DFT results

monoclinic boron carbide (Cm, no. 8) was studied in vdW-DF2, where its cell volume per atom equals 7.4 Å³/atom.
Within r2SCAN+D3, LiGaS2 (Pna21) is found to have a cell volume per atom of 19.6 Å³/atom. Experimentally, it has a volume of 20.01 Å³/atom (diffraction).
Within r2SCAN meta-GGA, orthorhombic Mn3B4 (Immm, no. 71) is found to have a cell volume per atom of 8.2 Å³/atom. Measurements on Mn3B4 (Immm) find a volume of 8.24 Å³/atom (diffraction).
cubic iron monoaluminide (Pm-3m, no. 221) was studied in B3LYP, where its cell volume per atom equals 13.6 Å³/atom. As measured, FeAl (Pm-3m) has a volume of 12.32 Å³/atom (diffraction).
Within vdW-DF-cx, orthorhombic osmium diboride (Pmmn, no. 59) is found to have a cell volume per atom of 9.2 Å³/atom. Measurements on it find a volume of 9.14 Å³/atom (diffraction).
Within HSE06 hybrid DFT, isoferroplatinum (FePt3) is found to have a cell volume per atom of 14.7 Å³/atom. Experimentally, it has a volume of 14.42 Å³/atom (diffraction).
Within BLYP, orthorhombic Ba3P3O10Cl (Pca21, no. 29) is found to have a cell volume per atom of 18.1 Å³/atom. In the lab, it shows a volume of 16.64 Å³/atom (293 K, diffraction).
delafossite LaCuO2 (R-3m) was studied in SCAN, where its cell volume per atom equals 17.9 Å³/atom. Experimentally, it has a volume of 18.10 Å³/atom (diffraction).
cubic osmium ditelluride (Pa-3, no. 205) was studied in r2SCAN+D3, where its cell volume per atom equals 22.0 Å³/atom. As measured, it has a volume of 21.81 Å³/atom (diffraction).
Within HSEsol, Magnéli phase tetravanadium heptoxide is found to have a cell volume per atom of 9.8 Å³/atom. When it is measured, the volume is 9.82 Å³/atom (diffraction).
hexagonal Ti2CS (P63/mmc, no. 194) was studied in r2SCAN, at 300 K with vibrations, where its cell volume per atom equals 12.6 Å³/atom. When it is measured, the volume is 12.49 Å³/atom (diffraction).
Within RPBE, hexagonal Ce7Ni3 (P63mc, no. 186) is found to have a cell volume per atom of 25.0 Å³/atom.
Ti2AlC MAX phase was studied in PBE+D3, where its cell volume per atom equals 13.5 Å³/atom.
cubic Co3Al2Si3O12 (Ia-3d, no. 230) was studied in r2SCAN+rVV10, where its cell volume per atom equals 9.3 Å³/atom. Experiment gives it a volume of 9.41 Å³/atom (diffraction).
Within RPBE, orthorhombic copper germanate (Pmma, no. 51) (remark: it relaxed far from the starting structure) is found to have a cell volume per atom of 18.2 Å³/atom. In the lab, it shows a volume of 11.95 Å³/atom (diffraction).
gamma-CuTi-type ZrAg was studied in DFT-LDA, where its cell volume per atom equals 18.8 Å³/atom. When it is measured, the volume is 19.85 Å³/atom (diffraction).
half-Heusler LaPdBi was studied in revPBE, where its cell volume per atom equals 28.6 Å³/atom.
Within r2SCAN+D3, trigonal cobalt(II) bromide (P-3m1, no. 164) (remark: D3 may have made this false) is found to have a cell volume per atom of 24.4 Å³/atom.
Within PBE+D3, 1T-vanadium(II) chloride is found to have a cell volume per atom of 20.3 Å³/atom.
Within AM05, zircon-type holmium orthovanadate is found to have a cell volume per atom of 13.0 Å³/atom. Measurements on it find a volume of 13.30 Å³/atom (diffraction).
Within revPBE+D3, hexagonal Yb2Ni12P7 (P-6, no. 174) is found to have a cell volume per atom of 11.7 Å³/atom. As measured, Yb2Ni12P7 (P-6) has a volume of 12.36 Å³/atom (diffraction).
orthorhombic YAu3 (Pmmn, no. 59) was studied in revPBE+D3, where its cell volume per atom equals 19.0 Å³/atom.
L12 ThRh3 was studied in MACE-MPA-0 (a learned potential that was trained on PBE), at its own relaxed structure and not DFT's, where its cell volume per atom equals 17.7 Å³/atom. When it is measured, the volume is 18.17 Å³/atom (diffraction).
monoclinic Cs2ZnGe3S8 (P21/c, no. 14) was studied in RPBE (remark: it relaxed far from the starting structure), where its cell volume per atom equals 34.4 Å³/atom. When it is measured, the volume is 27.55 Å³/atom (293 K, diffraction).